First-principles data

We ran PET-OMat-S+D3(BJ) (machine-learned potential) on orthorhombic AgLiTe (space group #67) (remark: doubtful: it relaxed to a cell whose proportions differ from the given one's by over 8%) and found that its atomic volume is 25.2 Å³ per atom. When cubic Cl$_{6}$CsV (space group #216) is calculated with PBEsol (remark: doubtful: two programs disagree under PBEsol), the atomic volume is 31.4 Å³ per atom. When rhombohedral AlBP$_{2}$ (space group #160) (1.5 GPa) is calculated with r²SCAN, the atomic volume is 15.8 Å³ per atom. When trigonal Au$_{2}$InSbSn (space group #156) is calculated with r²SCAN+SOC, the atomic volume is 24.3 Å³ per atom. When orthorhombic ordered ThSi$_{0.5}$Ge$_{0.5}$Se (space group #71) is calculated with HISS, the atomic volume is 23.6 Å³ per atom. When CdNbNi2 (space group P4/mmm) is calculated with BEEF-vdW, the atomic volume is 15.1 Å³ per atom. We ran TM on tetragonal AuLa$_{2}$LiO$_{2}$Se$_{2}$ (space group #115) and found that its atomic volume is 18.8 Å³ per atom. When monoclinic BrCa$_{3}$ClS$_{2}$ (space group #8) is calculated with r²SCAN, the atomic volume is 27.5 Å³ per atom. When rhombohedral B$_{2}$CaHfO$_{6}$ (space group #167) is calculated with PBEsol, the atomic volume is 11.3 Å³ per atom. We ran PBEsol on rhombohedral CsI$_{6}$In$_{2}$Y (space group #146) and found that its atomic volume is 46.7 Å³ per atom. When trigonal PbPtS$_{6}$Zr (space group #156) is calculated with rVV10, the atomic volume is 22.3 Å³ per atom. When orthorhombic In$_{3}$Ru$_{6}$Ta$_{2}$Zr (space group #65) is calculated with PBEsol, the atomic volume is 16.0 Å³ per atom. When orthorhombic ordered W$_{0.5}$Mo$_{0.5}$Al (space group #65) is calculated with PET-OMAD-S (machine-learned potential), the atomic volume is 15.1 Å³ per atom. When HfAgZn (space group P4/nmm) is calculated with PBEsol, the atomic volume is 17.3 Å³ per atom. When tetragonal O$_{4}$Sr$_{2}$Ta (space group #139) (2 GPa) is calculated with PBEsol, the atomic volume is 14.1 Å³ per atom. When tetragonal LiNaO$_{4}$S (space group #82) is calculated with MACE-MPA-0 (machine-learned potential), the atomic volume is 14.2 Å³ per atom. Experimentally, LiNaO4S (P31c) has a volume of 11.83 Å³/atom (296 K, diffraction). We ran SevenNet-0 (machine-learned potential) on tetragonal K$_{2}$O$_{4}$RbRe (space group #82) ((001) plane strained biaxially by -0.8%) and found that its atomic volume is 20.8 Å³ per atom. We ran r²SCAN on Ba2CdBi2 (space group Cmc21) and found that its atomic volume is 40.3 Å³ per atom. When tetragonal C$_{2}$Nb$_{2}$Ta (space group #127) is calculated with AM05, the atomic volume is 11.8 Å³ per atom. When rhombohedral barium titanium oxide (ε_[1-100] = -1.6%, uniaxial) is calculated with PBEsol, the atomic volume is 12.6 Å³ per atom. Measurements on unstrained BaTiO3 (R3m) find a volume of 12.84 Å³/atom (diffraction). We ran PET-MAD-S 1.6 (machine-learned potential) on orthorhombic AuW (space group #67) and found that its atomic volume is 16.7 Å³ per atom. When orthorhombic BaN$_{3}$V (space group #63) is calculated with PET-MAD-S 1.6 (machine-learned potential), the atomic volume is 15.7 Å³ per atom. We ran HISS on tetragonal yttrium disilicide (ε_[100] = +1.5%, uniaxial) and found that its atomic volume is 19.0 Å³ per atom. Measurements on unstrained YSi2 (P6/mmm) find a volume of 17.71 Å³/atom (diffraction). When tetragonal AlCuGa (space group #107) is calculated with PBEsol, the atomic volume is 14.4 Å³ per atom. We ran HSE06 on rhombohedral In$_{5}$N$_{4}$P (space group #160) (ε_[0001] = -1.5%, uniaxial) and found that its atomic volume is 17.1 Å³ per atom. When cubic F$_{6}$InNb (space group #225) is calculated with r²SCAN, the atomic volume is 25.3 Å³ per atom. We ran MACE-MPA-0 (machine-learned potential) on Ti4CuAl3 (space group P4/mmm) and found that its atomic volume is 15.7 Å³ per atom. We ran HSE06 on LaIrRh (space group Imma) and found that its atomic volume is 18.6 Å³ per atom. When cubic ordered Sc$_{0.75}$In$_{0.25}$N (space group #221) (5 GPa) is calculated with MACE-MPA-0 (machine-learned potential), the atomic volume is 11.5 Å³ per atom. When tetragonal LaCuOSe (lanthanum copper oxyselenide) (space group #129) is calculated with PBEsol, the atomic volume is 17.4 Å³ per atom. Experiment gives it a volume of 18.19 Å³/atom (diffraction). When tetragonal AsGa$_{2}$InP$_{2}$ (space group #119) (1.5 GPa) is calculated with r²SCAN, the atomic volume is 22.4 Å³ per atom. We ran HSE06 on tetragonal MoNbPd (space group #129) ((001) plane strained biaxially by +1%) and found that its atomic volume is 16.2 Å³ per atom.